Simulation summary

| Formula | Symmetry | System | Theory | Result | measured |
|---|---|---|---|---|---|
| Be3PdTe4 | P42/mmc | temperature: 300 | r2SCAN+rVV10 | lattice thermal conductivity along [001] at 300 K obtained by solving the BTE with r2SCAN force constants 7.32 W m⁻¹ K⁻¹ | - |
| TiO2 | C2/m | temperature: 300 | DFT (r2SCAN) | lattice thermal conductivity along [001] at 300 K obtained by solving the BTE with r2SCAN force constants 3.93 W m⁻¹ K⁻¹ | TiO2 (phase not stated): thermal conductivity 10 W/(m K) (along c, 300 K, lattice part, approximate value) |
| cubic ruthenium ditelluride | - | temperature: 300 | DFT (r2SCAN) | lattice thermal conductivity along [001] at 300 K obtained by solving the BTE with r2SCAN force constants 17.01 W m⁻¹ K⁻¹; κL(isotopically pure)/κL(natural) − 1 (r2SCAN, 300 K) 13.7 % | - |
| Hf2(BO4)(PO4) | I-4m2 | temperature: 300, grain: 20 | DFT (r2SCAN) | lattice thermal conductivity along [001] at 300 K obtained by solving the BTE with r2SCAN force constants 20.95 W m⁻¹ K⁻¹ | - |
| ReSeS | C2/c | temperature: 300 | r2SCAN+rVV10 | lattice thermal conductivity along [001] at 300 K obtained by solving the BTE with r2SCAN force constants 2.98 W m⁻¹ K⁻¹ | - |
| AlSi4C4N | R3m | temperature: 300 | DFT (r2SCAN) | lattice thermal conductivity along [001] at 300 K obtained by solving the BTE with r2SCAN force constants 190.33 W m⁻¹ K⁻¹ | - |
| CaAl2C2 | P-3m1 | temperature: 300 | DFT (r2SCAN) | lattice thermal conductivity along [001] at 300 K obtained by solving the BTE with r2SCAN force constants 19.19 W m⁻¹ K⁻¹ | - |
| orthorhombic ZnGeN2 | Pna21 | temperature: 300 | DFT (r2SCAN) | lattice thermal conductivity along [001] at 300 K obtained by solving the BTE with r2SCAN force constants 66.59 W m⁻¹ K⁻¹ | - |
| ordered Ge0.1Si0.9C | P3m1 | temperature: 300 | DFT (r2SCAN) | lattice thermal conductivity along [001] at 300 K obtained by solving the BTE with r2SCAN force constants 121.98 W m⁻¹ K⁻¹ | - |
| Mo2SiSe2S4 | P-3m1 | temperature: 300 | r2SCAN+rVV10 | lattice thermal conductivity along [001] at 300 K obtained by solving the BTE with r2SCAN force constants 1.22 W m⁻¹ K⁻¹ | - |
| BeAlB3O7 | P-43m | temperature: 300 | DFT (r2SCAN) | lattice thermal conductivity along [001] at 300 K obtained by solving the BTE with r2SCAN force constants 57.93 W m⁻¹ K⁻¹ | - |
| Pd3As2Se4 | C2/c | temperature: 300 | r2SCAN+rVV10 | lattice thermal conductivity along [001] at 300 K obtained by solving the BTE with r2SCAN force constants 13.86 W m⁻¹ K⁻¹ | - |
| BiRhSe | P213 | temperature: 300 | r2SCAN+rVV10 | lattice thermal conductivity along [001] at 300 K obtained by solving the BTE with r2SCAN force constants 12.07 W m⁻¹ K⁻¹ | - |
| stannite-type Cu2CdSiTe4 | - | temperature: 300 | DFT (r2SCAN) | lattice thermal conductivity along [001] at 300 K obtained by solving the BTE with r2SCAN force constants 4.28 W m⁻¹ K⁻¹ | - |
| rutile tin dioxide | P42/mnm | temperature: 300, grain: 20 | DFT (r2SCAN) | lattice thermal conductivity along [001] at 300 K obtained by solving the BTE with r2SCAN force constants 59.88 W m⁻¹ K⁻¹ | thermal conductivity 98 W/(m K) (along c, 300 K) |
| Zn3AlPS3 | Amm2 | temperature: 300 | DFT (r2SCAN) | lattice thermal conductivity along [001] at 300 K obtained by solving the BTE with r2SCAN force constants 15.72 W m⁻¹ K⁻¹ | - |
| zincblende magnesium sulfide | - | temperature: 300 | r2SCAN+rVV10 | lattice thermal conductivity along [001] at 300 K obtained by solving the BTE with r2SCAN force constants 42.00 W m⁻¹ K⁻¹ | - |
| LaAc2BiThO4Te | P4/nmm | temperature: 300 | DFT (r2SCAN) | lattice thermal conductivity along [001] at 300 K obtained by solving the BTE with r2SCAN force constants 1.60 W m⁻¹ K⁻¹ | - |
| tungsten ditelluride | P63/mmc | temperature: 300 | r2SCAN+rVV10 | lattice thermal conductivity along [001] at 300 K obtained by solving the BTE with r2SCAN force constants 2.34 W m⁻¹ K⁻¹ | - |
| cubic yttrium oxyfluoride | F-43m | temperature: 300, grain: 20 | DFT (r2SCAN) | lattice thermal conductivity along [001] at 300 K obtained by solving the BTE with r2SCAN force constants 13.74 W m⁻¹ K⁻¹ | - |
| AlNbO3 | P-6m2 | temperature: 300 | DFT (r2SCAN) | lattice thermal conductivity along [001] at 300 K obtained by solving the BTE with r2SCAN force constants 24.02 W m⁻¹ K⁻¹ | - |
| ZnB2S4 | I-4 | temperature: 300 | DFT (r2SCAN) | lattice thermal conductivity along [001] at 300 K obtained by solving the BTE with r2SCAN force constants 18.67 W m⁻¹ K⁻¹ | - |
| Cs3Rb6Tl3Re12Te29Se | R3 | - | r2SCAN+rVV10 | lattice thermal conductivity along [001] at 300 K obtained by solving the BTE with r2SCAN force constants 0.18 W m⁻¹ K⁻¹; Λ50 at 300 K (phonon BTE, r2SCAN) 23.9 nm; four-phonon scattering fraction for heat-carrying modes at 300 K from the Boltzmann transport equation with r2SCAN 16.0 % | - |
| Cs2InSb2 | Pnma | temperature: 300 | r2SCAN+rVV10 | lattice thermal conductivity along [001] at 300 K obtained by solving the BTE with r2SCAN force constants 0.24 W m⁻¹ K⁻¹ | - |